Calculated properties

plumbous oxide in Pnma, No. 62, (100)-plane biaxial strain: -1% / HSE06 / computed direct gap Eg,dir 2.785 eV [experimental value: unstrained PbO (P4/nmm): smallest direct gap = 2.84 eV (300 K, optical absorption)]
NiPdPtSi3 in R3m, No. 160 / PET-OMat-S (machine-learned potential) / c44 55.42 GPa / Poisson's ratio (Hill) 0.403 / aggregate compressional wave velocity VP 4.597 km/s / polycrystalline shear wave velocity 1.855 km/s / elastic Debye temperature θD 253.1 K
Al2Ga3NP4 in R3m, No. 160 / MACE-MPA-0 (machine-learned potential) / K0 88 GPa
BCuOSe in Cc, No. 9 / PBEsol / conduction-band effective mass 0.22 m_0
Ge2N2O in Cmc21, +1% uniaxial strain along [010] / r2SCAN / computed E_gap 3.39 eV
HgSeTeZn in Cm, No. 8 / PBEsol / mass density 6.939 g/cm^3 / average nearest-neighbor distance 2.573 angstrom / unit-cell edge length a 7.417 angstrom / unit-cell parameter b 4.301 angstrom / unit-cell parameter c 14.18 angstrom / β angle of the conventional unit cell 90.03 degrees
monoclinic disilver carbonate, P = 12 GPa / HSE06 / computed E_gap 2.02 eV [experimental value: Ag2CO3 (monoclinic, P21/m) at ambient pressure: band gap = 2.5 eV]
Li3Ga3SSe5 in Cm / HSE06+D3(BJ) / computed E_gap 0.00 eV
Zr2MoRh in P4/mmm / HSE06 / electronic DOS in a window of about ±0.2 eV centered on the Fermi energy 0.659 states/eV per atom / average Fermi velocity 4.072 10⁵ m/s
O4Pb3Zn in Pmm2, No. 25 / r2SCAN+rVV10 (remark: doubtful) / hole effective mass (harmonic mean over directions) 1.421 m_0
SrCO3 in R3m / PBE0-1/3 / computed E_gap 7.88 eV
PdPtTa2 in Cmmm, No. 65, +1.5% biaxial strain parallel to (001), zero out-of-plane strain / optB88-vdW (remark: without LO-TO splitting) / highest Γ-point phonon frequency 180 1/cm
scandium orthoarsenate in P21/c, No. 14 / HSE06 / computed E_gap 3.80 eV
Au2BaGa2 in I4/mmm, No. 139, uniaxial [001] strain of +1.5% / PBEsol / lowest ω_opt(Γ) (< 0 if imaginary) 58.61 1/cm
NiPtScSn in F-43m, No. 216 / r2SCAN / electronic DOS in a window of about ±0.2 eV centered on the Fermi energy 0.552 states/eV per atom / average Fermi velocity 4.777 10⁵ m/s / isotropically averaged Drude plasma energy 4.528 eV / ρ × λ (directional average) 12.22 10⁻¹⁶ Ω m²
PbTe2 in I4/mcm, No. 140, shear strain of +2.25% between the [110] and [001] directions / GFN1-xTB (tight binding) / lowest ω_opt(Γ) (< 0 if imaginary) -54.50 1/cm
YScO4 in Cm, at 3 GPa / HSE06 / computed direct gap Eg,dir 5.683 eV
Al2B2GaN5 in Cm, No. 8 / B3LYP / computed direct gap Eg,dir 4.975 eV
CsRb2ReO4 in I-4, +0.8% biaxial strain in the (001) plane / HSE06 / computed E_gap 3.30 eV
cesium dititanate in C2/m, No. 12 / r2SCAN+D3(BJ) / lowest ω_opt(Γ) (< 0 if imaginary) 50.65 1/cm / direction-averaged optical dielectric constant 3.619 / orientationally averaged refractive index in the long-wavelength limit 1.902
CdSb2Sr2 in Cmc21, No. 36, uniaxial [001] strain of -1% / HSE06 / longest Sb–neighbour distance in the first coordination sphere 3.445 angstrom / mean transverse normal strain 0.239 %
AgGa3Sr in I4mm, No. 107 / r2SCAN / formation enthalpy -0.41 eV per atom
Fe2Mn3Ni in C2/m, No. 12 / PET-OMat-S (machine-learned potential) (remark: not the ground state; without LO-TO splitting) / highest Γ-point phonon frequency 273 1/cm
Ge4ScY3 in Cm, No. 8 / SevenNet-0 (machine-learned potential) / formation enthalpy -0.89 eV per atom
CdMgPbSe4Zn in I-4, No. 82, uniaxial [110] strain of -1% / r2SCAN / strain energy 0.108 meV per atom / uniaxial stress (tension positive) -0.122 GPa
Mo2NiPtTi8 in I4/mmm, No. 139, (100)-plane biaxial strain: +0.75% / PBEsol+DMFT / largest screened d-shell local moment in the paramagnetic phase 0.192 μ_B / largest unscreened (instantaneous) d-shell local moment 1.757 μ_B / quasiparticle mass enhancement 1.189
Al2AsGa2N3 in Cm, No. 8 / PBEsol / electronic DOS in a window of about ±0.2 eV centered on the Fermi energy 0.089 states/eV per atom
Y2Si2Se7 in C2/m / SevenNet-l3i5 (machine-learned potential) / lowest ω_opt(Γ) (< 0 if imaginary) -89.04 1/cm
AgAuSn8 in C222, No. 21, (100)-plane biaxial strain: -2% / HSE06 / atomic volume 25.0 Å³/atom
boron nitride in F-43m, No. 216, (111)-plane biaxial strain: +1% / LDA / computed E_gap 4.39 eV [experimental value: unstrained BN (cubic, F-43m): band gap = 6.4 eV]
K2Na2MgZn3P4 in Fmm2 / r2SCAN / computed E_gap 1.29 eV
silicon(IV) oxide in C2221, No. 20, uniaxial [001] strain of +1.5% / r2SCAN+D3(BJ) (remark: without LO-TO splitting) / highest Γ-point phonon frequency 1259 1/cm [experimental value: unstrained SiO2 (P42/mnm): highest zone-centre phonon = 966.2 cm⁻¹ (Raman)]